At the HSE06 level, an Al2Ru3W(110) slab in P4/mmm, #123 (8.5 Å thin film) shows a calculated electronic band gap of 0.00 eV.
At the HSE06 level, a Cd3Cl2O2(001) slab in P21/c, #14 (14.9 Å thin film) shows a calculated electronic band gap of 2.93 eV.
At the HISS+SOC level, a GeTi2(11-20) slab in P63/mmc, #194 (13.4 Å thin film) shows a calculated electronic band gap of 0.00 eV.
At the HSE06 level, the (11-20) surface of LaRhCuZn in R3m (4.3 Å film) shows a calculated electronic band gap of 0.00 eV.
At the PBEsol level, an As2Li4Sr(11-20) slab in R-3m, #166 (10.9 Å thin film) shows a calculated electronic band gap of 0.98 eV.
According to PBEsol+D3, Bi6SSb4Se in C2/m, #12 has a calculated electronic band gap of 0.00 eV.
According to HISS, an AlP(001) slab in P42/mnm, #136 (11.7 Å thin film) has a calculated electronic band gap of 2.90 eV. Experimentally, bulk AlP (phase not stated) has a band gap of 2.45 eV (approximate).
According to HSE12, a M-O4TaTb(010) slab (10.9 Å thin film) (remark: doubtful) has a calculated electronic band gap of 5.52 eV. As measured, bulk O4TaTb (C2/c) has a band gap of 4.0 eV (optical transmittance).
According to HSE06, a (101)-oriented film of AuFe2Zr3 (film thickness ~9 Å, plane indexed on the ordered lattice) has a calculated electronic band gap of 0.00 eV.
At the HSE06 level, Ga2MgTe4 in I-42m, #121 shows a calculated electronic band gap of 1.36 eV.
According to PBEsol+SOC, a (010)-oriented film of Ir2Pt (thickness t ≈ 12 Å) has a calculated electronic band gap of 0.00 eV.
At the HSE06 level, a Ge2PdPt5Si(010) slab in Amm2, #38 (11.4 Å thin film) shows a calculated electronic band gap of 0.00 eV.